Simulation summary

Within DFT-PBE, tetragonal Cd$_2$ZnS$_3$ [I$\bar{4}$m2] (biaxial ε$_∥$ = -3%, (001) plane) is found to have a strain normal to the (001) plane of 3.789 %.

Within DFT-PBEsol, rhombohedral MnRu$_3$ [R$\bar{3}$m] (fixed MnFe$_3$ cell) is found to have a mean distance to the nearest neighbour of 2.389 Å and a mean distance from the Ru site to its 8 nearest neighbours of 2.406 Å.

MgCdZn2S4 [P3m1] was studied in DFT-PBE, where its bulk modulus equals 60 GPa.

tetragonal Cs$_3$ZnBr$_5$ [I4/mcm] was studied in DFT-PBEsol (remark: doubtful), where its hole mass (harmonic mean over directions) equals 1.862 m_e.

TaNb3Se6 [Pm] (+2% biaxial strain in the (001) plane) was studied in PW91+SOC, where its theoretical band gap equals 0.00 eV.

tetragonal TiRuIrAl [P4mm] was studied in DFT-PBE, where its lowest optical phonon at the zone centre (negative if imaginary) equals 138.5 cm⁻¹.

Within PET-MAD-S 1.6 (machine-learned potential), Na2BaMgP2O8 [P-3] (-0.75% biaxial strain in the (0001) plane) is found to have an energy relative to the unstrained cell of 0.906 meV/atom and a mean in-plane stress, positive in tension of -1.628 GPa.

SnGeSi2O8 [Immm] (+2% uniaxial strain along [100]) was studied in PBE0@PBE, where its theoretical smallest direct gap equals 5.098 eV.

Within SevenNet-l3i5 (machine-learned potential), trigonal EuSiSb$_2$ [P3m1] (remark: doubtful: it relaxed to a cell whose proportions differ from the given one's by over 8%) is found to have an elastic constant C44 of 3.36 GPa, a Poisson's ratio (Hill average) of 0.395, a longitudinal speed of sound in a polycrystal of 2.675 km/s, a transverse speed of sound in a polycrystal of 1.114 km/s and an elastic Debye temperature of 115.2 K.

Ti [Im-3m] was studied in DFT-PBE, where its volume equals 17.2 Å³ per atom. In the lab, it shows a volume of 17.68 Å³/atom (298 K, diffraction).

Within DFT-PBE, cubic HfPd$_5$ [F$\bar{4}$3m] (pressure: 10 GPa) is found to have a density of states within about 0.2 eV of the Fermi level of 0.661 states/eV per atom.

Within DFT (LDA), cubic PbTiO3 [Pm-3m] (started as Pmmm) is found to have a theoretical band gap of 1.47 eV.

Within DFT-r2SCAN, monoclinic WV$_3$SeTe$_7$ [Pm] ((001)-plane biaxial strain: +1%, cell clamped out of plane) is found to have a density of states within about 0.4 eV of the Fermi level of 0.640 states/eV per atom.

LiMnSiO4 [P212121] was studied in PBE+U, where its volume equals 10.4 Å³ per atom.

Within PET-MAD-S 1.6 (machine-learned potential), Sb4Te2Se [R-3m] (remark: doubtful: it relaxed to a cell whose proportions differ from the given one's by over 8%) is found to have a lowest optical phonon at the zone centre (negative if imaginary) of 22.32 cm⁻¹.

trigonal CaH$_{12}$O$_6$Br$_2$ [P321] (uniaxially strained by -1% along [0001]) was studied in DFT-PBEsol, where its mean electron mass equals 0.40 electron masses.

Within PET-OMat-S (machine-learned potential), hexagonal CeNiAs [P6$_3$/mmc] is found to have a volume of 19.2 Å³ per atom.

Within DFT-r2SCAN, In2TeSe [P3m1] is found to have a theoretical band gap of 0.54 eV.

WRe3 [P4/mmm] was studied in DFT-PBE, where its density of states within about 0.2 eV of the Fermi level equals 0.937 states/eV per atom, its shear modulus (Hill average) equals 127.8 GPa, its Young's modulus (Hill average) equals 341.9 GPa, its elastic constant C11 equals 547.1 GPa, its elastic constant C12 equals 201.0 GPa and its elastic constant C13 equals 301.4 GPa.

Within MACE-MPA-0 (machine-learned potential), a nanosheet of SnSeTe (both in-plane lattice constants changed by +1.2%) is found to have an energy relative to the unstrained cell of 2.415 meV/atom and a mean in-plane stress, positive in tension of 0.672 N/m.

TeCrO6 [No. 38] was studied in r2SCAN+rVV10, where its volume equals 12.9 Å³ per atom.

tetragonal titanium(IV) oxide [I$\bar{4}$2d] (fixed SnO$_2$ cell) was studied in r2SCAN+D3(BJ)-ATM, where its static permittivity equals 6.7. When unstrained TiO2 (rutile, P42/mnm) is measured, the static permittivity is 100 (ceramic).

Within DFT-PBE, L1₀-ordered AuAg (biaxial ε$_∥$ = +0.5%, (100) plane) (remark: without LO-TO splitting) is found to have a top optical phonon of 143 cm⁻¹.

YAlO3 [R-3c] (+3.38% shear strain between [0001] and [1-100]) was studied in HSE06@PBE, where its theoretical band gap equals 6.71 eV.

trigonal Mg$_3$Zn$_3$SSe$_5$ [P3m1] was studied in DFT-PBEsol, where its energy of formation equals -0.94 eV per atom.

monoclinic ordered Ga$_{0.25}$Al$_{0.75}$N [C2/m] (biaxial ε$_∥$ = +1%, (001) plane) was studied in DFT-PBEsol, where its hole mass (harmonic mean over directions) equals 0.494 m_e, its energy relative to the unstrained cell equals 2.396 meV/atom and its mean in-plane stress, positive in tension equals 3.877 GPa.

Within MACE-MPA-0 (machine-learned potential), orthorhombic ZrPtSi$_2$ [Pmn2$_1$] (biaxial ε$_∥$ = -1.2%, (001) plane) is found to have a volume of 15.6 Å³ per atom.

CsCl-type AgI [Pm-3m] was studied in vdW-DF, where its volume equals 31.2 Å³ per atom. When AgI (P6mm) is measured, the volume is 34.45 Å³/atom (diffraction).

rhombohedral BiSe$_3$ [R3m] was studied in DFT-PBE, where its density of states within about 0.2 eV of the Fermi level equals 0.700 states/eV per atom and its mean Fermi velocity equals 6.193 10⁵ m/s.

Within DFT-PBE, MnNiSeTe [P3m1] (on the lattice of MnZnSeTe) (remark: doubtful) is found to have a mean distance to the nearest neighbour of 2.737 Å and a mean distance from the Ni site to its 7 nearest neighbours of 2.779 Å.

cubic LuIn$_3$ [Pm$\bar{3}$m] was studied in DFT-r2SCAN, where its lowest optical phonon at the zone centre (negative if imaginary) equals 85.24 cm⁻¹.

rhombohedral Y$_2$ScInN$_4$ [R3m] (biaxial ε$_∥$ = +1.2%, (11$\bar{2}$0) plane) was studied in PET-MAD-S 1.6+D3(BJ) (machine-learned potential), where its volume equals 13.4 Å³ per atom.